Simulation summary

Q: What does r²SCAN give for Ni2Al3Ge [Pn-3m]?
A: The volume is 14.8 Å³/atom.

Q: What does r2SCAN+rVV10 give for HgGaAlSiAs4 [Pc]?
A: The volume is 23.1 Å³/atom.

Q: What does r2SCAN+U give for Mn2SnO6 [P-31m]?
A: The volume is 10.1 Å³/atom.

Q: What does r²SCAN give for PtGe2 [Fm-3m]?
A: The volume is 18.2 Å³/atom.
Experimentally, PtGe2 (Pnnm) has a volume of 17.39 Å³/atom (diffraction).

Q: What does r2SCAN+rVV10 give for KHgSb [P63/mmc]?
A: The volume is 33.4 Å³/atom.

Q: What does r²SCAN give for ScAs [P63/mmc]?
A: The volume is 21.1 Å³/atom.
Experimentally, ScAs (Fm-3m) has a volume of 20.39 Å³/atom (diffraction).

Q: What does r2SCAN+rVV10 give for Ba3Ti3O6(BO3)2 [P-62m]?
A: The volume is 12.7 Å³/atom.
As measured, it has a volume of 13.03 Å³/atom (diffraction).

Q: What does r²SCAN give for ZnAl2SnN4 [I-42m]?
A: The volume is 11.8 Å³/atom.